{"compound": "In6P2As3Sb", "space_group": "P-4m2", "method": "r²SCAN", "minimum optical phonon frequency ω_min at the Γ point (imaginary modes negative) [1/cm]": 34.90}
{"compound": "VCu3S3Se", "space_group": "R3m", "system": "+1.5% uniaxial strain along [11-20]", "method": "r²SCAN+SOC", "atomic volume [Å^3/atom]": 20.1}
{"compound": "GaIn5P5As", "space_group": "P3m1", "method": "GFN1-xTB (tight binding)", "minimum optical phonon frequency ω_min at the Γ point (imaginary modes negative) [1/cm]": 23.95}
{"compound": "In4BNP4", "space_group": "R3m", "system": "on the lattice of Ga4BNP4", "method": "TM", "calculated bandgap [eV]": 0.00}
{"compound": "ordered Ba0.8Sr0.2Te", "space_group": "R-3m", "system": "+2.4% uniaxial strain along [0001]", "method": "SevenNet-0 (machine-learned potential)", "energy difference ΔE with respect to the unstrained lattice [meV/atom]": 1.743, "σ_uniaxial (tensile > 0) [GPa]": 0.584}
{"compound": "Ru4Mo3V", "space_group": "P-6m2", "method": "HISS", "net magnetic moment μ [μB/atom]": 0.30}
{"compound": "Zr2RuIn", "space_group": "P4/mmm", "method": "r²SCAN", "electronic DOS in a window of about ±0.2 eV centered on the Fermi energy [states/eV per atom]": 0.750}
{"compound": "AgAlGeSe4", "space_group": "I-4", "method": "rev-vdW-DF2", "calculated bandgap [eV]": 1.29, "measured": "AgAlGeSe4 (phase not stated): band gap 2.02 eV"}
{"compound": "MnIr2Ga", "space_group": "Fm-3m", "method": "r²SCAN", "net magnetic moment μ [μB/atom]": 1.03}
{"compound": "Al4InP4Sb", "space_group": "I-4", "method": "GGA-PBEsol", "polycrystalline longitudinal sound velocity [km s⁻¹]": 6.107, "isotropic aggregate VS [km s⁻¹]": 3.385, "ΘD (elastic) [K]": 395.5}
{"compound": "Mo2S3Se", "space_group": "Pm", "method": "PBEsol+DMFT", "calculated bandgap [eV]": 0.00, "measured": "Mo2S3Se (alloy, P63/mmc): optical gap 1.79 eV (1 layer, photoluminescence)"}
{"compound": "AlAgPtRu", "space_group": "F-43m", "method": "WC", "electronic DOS in a window of about ±0.2 eV centered on the Fermi energy [states/eV per atom]": 0.958, "average vF [10⁵ m/s]": 3.223}